Within SevenNet-0 (machine-learned potential), NaLi$_{5}$Se$_{6}$ (space group R32, no. 155) is found to have an elastic constant C44 of 1.28 GPa and a Poisson's ratio (Hill average) of 0.383. Within MACE-MPA-0 (machine-learned potential), WOs$_{2}$Ga (space group P4/mmm, no. 123) is found to have an elastic constant C44 of 148.1 GPa, a Poisson's ratio (Hill average) of 0.324, a longitudinal speed of sound in a polycrystal of 5.191 km/s, a transverse speed of sound in a polycrystal of 2.651 km/s and an elastic Debye temperature of 362.8 K. Within PET-OMat-S (machine-learned potential), Al$_{5}$AgSeS$_{7}$ (space group R3m, no. 160) is found to have an elastic constant C44 of 26.59 GPa, a Poisson's ratio (Hill average) of 0.326, a longitudinal speed of sound in a polycrystal of 5.945 km/s, a transverse speed of sound in a polycrystal of 3.021 km/s and an elastic Debye temperature of 376.0 K. Within r2SCAN, wurtzite InSb is found to have an elastic constant C44 of 17.79 GPa, a Poisson's ratio (Hill average) of 0.282, a Vickers hardness (empirical estimate) of 3.316 GPa, a longitudinal speed of sound in a polycrystal of 3.601 km/s, a transverse speed of sound in a polycrystal of 1.984 km/s and an elastic Debye temperature of 200.9 K. In the lab, InSb (F-43m) shows a Poisson's ratio of 0.298 (isotropic average of measured elastic constants), a microindentation hardness of 225 kgf/mm², or 2.21 GPa, a longitudinal speed of sound of 3.66 km/s (298 K) and a transverse speed of sound of 1.91 km/s (293 K). In the lab, InSb (zincblende, F-43m) shows a Debye temperature of 204 K (250 K, calorimetric, specific heat). Nb2Sn (space group P63/mmc) was studied in MACE-MPA-0 (machine-learned potential), where its elastic constant C44 equals 25.17 GPa, its Poisson's ratio (Hill average) equals 0.363, its longitudinal speed of sound in a polycrystal equals 5.143 km/s, its transverse speed of sound in a polycrystal equals 2.388 km/s and its elastic Debye temperature equals 300.6 K. NiCo$_{3}$ (space group P4/nmm, no. 129) was studied in PET-OMat-S (machine-learned potential), where its elastic constant C44 equals 140.4 GPa, its Poisson's ratio (Hill average) equals 0.261, its longitudinal speed of sound in a polycrystal equals 5.788 km/s, its transverse speed of sound in a polycrystal equals 3.291 km/s and its elastic Debye temperature equals 492.3 K. HfZrRuCo (space group F-43m, no. 216) was studied in HSE06, where its elastic constant C44 equals 84.04 GPa, its largest spin moment on one atom equals 1.728 μB, its Poisson's ratio (Hill average) equals 0.279, its longitudinal speed of sound in a polycrystal equals 5.164 km/s, its transverse speed of sound in a polycrystal equals 2.859 km/s and its elastic Debye temperature equals 369.2 K. Mg$_{4}$Se$_{2}$STe (space group I-42m, no. 121) was studied in PET-OMat-S (machine-learned potential), where its elastic constant C44 equals 21.37 GPa, its Poisson's ratio (Hill average) equals 0.351, its longitudinal speed of sound in a polycrystal equals 4.589 km/s, its transverse speed of sound in a polycrystal equals 2.199 km/s and its elastic Debye temperature equals 243.6 K. Within PET-OMat-S (machine-learned potential), Ag$_{3}$Mn$_{3}$VSe$_{8}$ (space group R-3m, no. 166) is found to have an elastic constant C44 of 4.90 GPa, a Poisson's ratio (Hill average) of 0.406, a longitudinal speed of sound in a polycrystal of 3.337 km/s, a transverse speed of sound in a polycrystal of 1.326 km/s and an elastic Debye temperature of 161.8 K. MnFe4Co2Ni (space group I4/mmm) was studied in MACE-MPA-0 (machine-learned potential), where its elastic constant C44 equals 136.3 GPa, its Poisson's ratio (Hill average) equals 0.318, its longitudinal speed of sound in a polycrystal equals 5.634 km/s, its transverse speed of sound in a polycrystal equals 2.909 km/s and its elastic Debye temperature equals 429.5 K. CuTlSeS (space group P-4, no. 81) was studied in PET-MAD-S 1.6 (machine-learned potential), where its elastic constant C44 equals 32.13 GPa, its Poisson's ratio (Hill average) equals 0.349, its longitudinal speed of sound in a polycrystal equals 3.680 km/s, its transverse speed of sound in a polycrystal equals 1.773 km/s and its elastic Debye temperature equals 206.2 K. SrLi$_{2}$S$_{2}$ (space group I4$_{1}$/amd, no. 141) was studied in SevenNet-0+D3(BJ) (machine-learned potential), where its elastic constant C44 equals 10.42 GPa, its Poisson's ratio (Hill average) equals 0.316, its longitudinal speed of sound in a polycrystal equals 5.157 km/s, its transverse speed of sound in a polycrystal equals 2.677 km/s and its elastic Debye temperature equals 319.0 K. As$_{4}$GeS$_{8}$ (space group F-43m, no. 216) was studied in PBEsol, where its elastic constant C44 equals 11.22 GPa, its median energy of the optical transitions equals 3.445 eV, its Poisson's ratio (Hill average) equals 0.399, its longitudinal speed of sound in a polycrystal equals 3.997 km/s, its transverse speed of sound in a polycrystal equals 1.639 km/s and its elastic Debye temperature equals 197.2 K. Within PET-OMat-S (machine-learned potential), Hf2Ir2Co2SnAl (space group P-4m2) is found to have an elastic constant C44 of 94.62 GPa, a Poisson's ratio (Hill average) of 0.310, a longitudinal speed of sound in a polycrystal of 4.632 km/s, a transverse speed of sound in a polycrystal of 2.428 km/s and an elastic Debye temperature of 322.2 K. Ti$_{8}$MoWCo$_{6}$ (space group I4/mmm, no. 139) was studied in MACE-MPA-0 (machine-learned potential), where its elastic constant C44 equals 48.46 GPa, its Poisson's ratio (Hill average) equals 0.366, its longitudinal speed of sound in a polycrystal equals 5.552 km/s, its transverse speed of sound in a polycrystal equals 2.554 km/s and its elastic Debye temperature equals 356.4 K. Zr5Ni3 (space group P4/mmm) was studied in EAM (force field), where its elastic constant C44 equals 71.56 GPa, its Poisson's ratio (Hill average) equals 0.327, its longitudinal speed of sound in a polycrystal equals 4.893 km/s, its transverse speed of sound in a polycrystal equals 2.479 km/s and its elastic Debye temperature equals 318.9 K.